DFT results

## Cs2TaO3F (Cmmm)
r2SCAN+rVV10 results
calculated minimum direct band gap: 2.60 eV

## hexagonal Cl6CsHfK (#186)
DFT-HSE06 results
calculated minimum direct band gap: 5.53 eV

## Tl2ZnGeO4 (I-4)
DFT-HSE06 results
calculated minimum direct band gap: 3.50 eV

## orthorhombic ClLuSe (#59)
DFT-HSE06 results
calculated minimum direct band gap: 3.14 eV

## triclinic CCaI3NS (#2)
DFT-HSE06 results
calculated minimum direct band gap: 2.26 eV

## monoclinic As2Mn2Zn (#8)
DFT-HSE06 results
calculated minimum direct band gap: 1.12 eV

## rhombohedral CrGaO3 (#161)
r2SCAN+U+rVV10 results
calculated minimum direct band gap: 2.96 eV

## orthorhombic Swarts reagent (#41)
PBE0 results
calculated minimum direct band gap: 7.34 eV
ρ: 4.16 g/cc
experiment: SbF3 (Ama2): density 4.38 g/cm³ (288 to 298 K)

## cubic thallous molybdate (#227)
DFT-HSE06 results
calculated minimum direct band gap: 2.63 eV

## rhombohedral AsCuTe2 (#160)
DFT-HSE06 results
calculated minimum direct band gap: 0.68 eV
ρ: 6.25 g/cc
E_compound − E_competing phases: 82 meV/atom

## monoclinic FO2RbSe (#7)
DFT-HSE06 results
calculated minimum direct band gap: 4.15 eV

## monoclinic sodium hexathiohypodiphosphate (#12)
r2SCAN+rVV10 results
calculated minimum direct band gap: 3.45 eV

## cubic AsCl3Mg3 (#221)
DFT-HSE06 results
calculated minimum direct band gap: 3.16 eV

## CsNbMoO6 (Ima2)
DFT-HSE06 results
calculated minimum direct band gap: 4.09 eV

## tetragonal ordered LiBr0.75Cl0.25 (#121)
DFT-HSE06 results
calculated minimum direct band gap: 6.39 eV

## orthorhombic Br2ClI (#51)
DFT-HSE06 results
calculated minimum direct band gap: 2.05 eV

## trigonal LaLiS2 (#156)
DFT-HSE06 results
calculated minimum direct band gap: 4.03 eV

## RbNaBr2 (R-3m)
DFT-r2SCAN results
calculated minimum direct band gap: 4.77 eV

## trigonal bismuth thiobromide (#156)
DFT-HSE06 results
calculated minimum direct band gap: 2.35 eV
experiment: BiSBr (Pnma): smallest direct gap 2.03 eV (film, photothermal deflection spectroscopy)

## orthorhombic O6TeThZn (#33)
DFT-HSE06 results
calculated minimum direct band gap: 4.49 eV
ρ: 7.66 g/cc
E_compound − E_competing phases: 23 meV/atom

## vacancy-ordered double perovskite Cs2PtCl6 (Fm-3m)
r2SCAN+rVV10 results
calculated minimum direct band gap: 2.17 eV
experiment: optical gap 2.16 eV (powder)

## trigonal Br3CsHg (#152)
DFT-HSE06 results
calculated minimum direct band gap: 2.40 eV
experiment: Br3CsHg (trigonal noncentrosymmetric, P32): band gap 3.0 eV (powder, UV-vis diffuse reflectance)

## rhombohedral barium hexafluorohafnate (#148)
DFT-r2SCAN results
calculated minimum direct band gap: 8.26 eV

## orthorhombic O3PrY (#62)
DFT-HSE06 results
remark: 4f levels left out
calculated minimum direct band gap: 6.26 eV